First-principles data

Co6Pd2C (P4/mmm, tetragonal)
functional: r²SCAN
largest local moment: 2.22 μB
saturation magnetization: 0.00 T
unsigned degree of spin polarisation at EF: 0.00 %
energy of the lowest non-ferromagnetic order relative to the ferromagnetic state: -21 meV per magnetic atom

Sc4CS5 (P-1, triclinic)
functional: r²SCAN
volume per atom: 19.8 Å³ per atom

Ti2V3N5 (C2/m, monoclinic)
functional: r²SCAN
formation energy per atom: -1.55 eV/atom

ZnGa2HfS6 (P1)
functional: r2SCAN+rVV10
formation energy per atom: -1.14 eV/atom

AuIn2Bi (P-3m1)
functional: HSE06
bulk modulus K at the HSE06 level: 52 GPa
modulus of rigidity from HSE06: 12 GPa
modulus of elasticity (HSE06): 33 GPa

Sn2WO7 (P21)
functional: r2SCAN+rVV10
volume per atom: 12.0 Å³ per atom

GaAl4N5 (P63mc, hexagonal)
functional: r²SCAN
total magnetic moment per atom: 0.00 Bohr magnetons per atom

CaNiO2 (C2/c, monoclinic)
functional: r2SCAN+U
E(lowest collinear) − E(spin spiral): 0.7 meV per magnetic atom
spin rotation per unit length along the spiral propagation direction: 112 ° per nm
spin-spiral period: 32 Å
deviation from collinearity of the nearest mutually rotated spins in the spin spiral: 66 degrees

Lu2Si2O7 (C2/m)
functional: r²SCAN
formation energy per atom: -3.48 eV/atom

Ni2Pd4CuAu (P4/mmm, tetragonal)
functional: r²SCAN
ρ: 12.00 g/cc
signed distance to the hull of all other phases (positive above): 74 meV per atom
crystal binding energy relative to isolated atoms: 4.12 eV/atom
electronic density of states at the Fermi level N(EF): 0.75 per eV per atom

BaZnPtTe3 (P21/m, monoclinic)
functional: r²SCAN
ρ: 7.41 g/cc
signed distance to the hull of all other phases (positive above): 261 meV per atom
crystal binding energy relative to isolated atoms: 3.45 eV/atom

Li2IrTeSe5 (P21/m, monoclinic)
functional: r²SCAN
ρ: 5.49 g/cc
signed distance to the hull of all other phases (positive above): 18 meV per atom
crystal binding energy relative to isolated atoms: 3.41 eV/atom

TiMn8Ir5 (Cmmm, orthorhombic)
functional: r²SCAN
ρ: 12.34 g/cc
signed distance to the hull of all other phases (positive above): 24 meV per atom
crystal binding energy relative to isolated atoms: 5.20 eV/atom
electronic density of states at the Fermi level N(EF): 0.39 per eV per atom

Lu2FeCoC2 (P-4m2)
functional: r²SCAN
volume per atom: 14.5 Å³ per atom

Y3CuTe5 (Cmcm, orthorhombic)
functional: r²SCAN
total magnetic moment per atom: 0.00 Bohr magnetons per atom

tetradymite-type Sb2Te2Se
functional: HSE06
remark: without spin-orbit coupling
computed Eg: 0.35 eV
experiment: band gap 0.34 eV (296 K, optical transmission)